DFT (PBEsol) run on RhRu₅, (100)-cut slab, about 12 Å thick ({10-11} on the underlying hexagonal axes), with Ag for the outermost Ru finished: work function Φ = 5.00 eV
HSE03 run on TaHfSe₂Te₂ (Cm, #8), 2D sheet, 1 layer (remark: doubtful) finished: work function Φ = 4.50 eV
DFT (PBEsol) run on ZnHg₃CdTe₅ (Imm2, #44) finished: min. optical phonon freq. at Γ (imag. as negative) = 18.77 cm-1
DFT (PBEsol) run on Mo₃Ni₂O₈ (P6₃mc, #186), Li_Ni (6-fold site), 1 in 4 finished: cell spin magnetic moment = 6.973 μ_B
hybrid DFT (HSE06) run on FeCuBr₂I₂ (P1, #1), S_I (site 1 of 2), 1 in 8 finished: a-axis length = 6.298 Å, unit-cell parameter b = 6.250 Å, unit cell dimension c = 6.920 Å, average nearest-neighbor distance at the 2-coordinate dopant site = 2.169 Å, ΔV_atom/V_atom = -2.418 %
DFT (PBEsol) run on PbTi₂Ba₃O₉ (P3̄m1, #164), neutral v_O (next to 1 Pb and 1 Ti), 30-atom cell finished: calculated largest energy gap near the Fermi level = 2.111 eV, calculated energy separation between the highest filled and lowest empty states = 2.111 eV
PET-MAD-S 1.6 (machine-learned potential) run on InRh₃Mg₂ (P4/mmm, #123) finished: min. optical phonon freq. at Γ (imag. as negative) = 97.77 cm-1
vdW-DF2 run on CuTiSb (I4/mmm, #139), (001)-oriented surface, 20.1 Å film finished: calculated electronic band gap = 0.00 eV
DFT (r2SCAN) run on Nb2PtAl3 (P63/mmc) finished: density ρ = 8.214 g/cm³, mean nearest-neighbour distance = 2.624 Å, a-axis length = 5.196 Å, unit cell dimension c = 7.986 Å, Pt–neighbour distance averaged over the 6 closest atoms = 2.520 Å
MACE-MPA-0 (machine-learned potential) run on K2NiF4-type Ca₂SiO₄ (I4/mmm, #139) finished: volume = 10.9 Å^3/atom; vs experimental value: Ca2SiO4 (P21/c): volume = 12.38 Å³/atom (diffraction)
r2SCAN-L run on AuPt₉Rh₂ (P4/mmm, #123), neutral Au_Pt (site 3 of 4), 24-atom cell, from the pure elements (remark: doubtful: it includes the strain energy of another functional's geometry) finished: formation enthalpy = 0.46 eV
hybrid DFT (HSE06) run on AlCu₃Co (I4mm, #107), (110)-oriented surface, 5.6 Å film (remark: doubtful: the result may owe much to the strain of another method's geometry) finished: magnetic moment = 0.45 μB/atom